First-principles data

[PBEsol] TiMoN (Imma), (100) surface, 4.1 Å film: ⟨d_NN⟩ = 2.008 angstrom, film thickness measured between the outermost atomic centers = 2.371 angstrom, shortest interatomic distance = 1.956 angstrom
[PBE] nickel monosilicide (NiSi), film with its surfaces parallel to the (001) planes, thickness ≈ 11 Å, Pt substituted for the outermost Ni: WF = 4.83 eV
[PBEsol] zirconium silicon sulfide (ZrSiS) (P4/nmm, no. 129), (100) surface, 8.9 Å slab: calculated electronic band gap = 0.00 eV [lab value: bulk ZrSiS (tetragonal layered, P4/nmm): band gap = 0 eV (metallic, no gap)]
[r2SCAN0+D4] Rb3As5O9 (P31m), Si substituting for As (site 1 of 2), 1 in 10: calculated maximum bandgap in the neighbourhood of the Fermi energy = 4.210 eV, calculated E_gap (HOMO-LUMO) = 4.210 eV, net magnetic moment of the simulation cell (spin only) = 1 Bohr magnetons, highest spin moment of any atom = 0.088 Bohr magnetons
[r²SCAN] Mn3InC (Pm-3m) (remark: doubtful): compression modulus = 132 GPa
[PBEsol] PdNi₂ (P3̄m1, no. 164), Co_Pd defect, Co doping level: 25%: spin polarisation in the vicinity of the Fermi level = -66.33 %
[PBE] (112̄0) delafossite PdCoO₂ surface (R3̄m, no. 166), 7.2 Å slab: ⟨d_NN⟩ = 1.903 angstrom, film thickness measured between the outermost atomic centers = 5.686 angstrom, shortest interatomic distance = 1.848 angstrom
[LDA] SnGe₁₀Si (Pm, no. 6), neutral V_Ge defect (site 7 of 10), supercell size: 24 atoms, reference: pure elements: formation energy E_f = 1.89 eV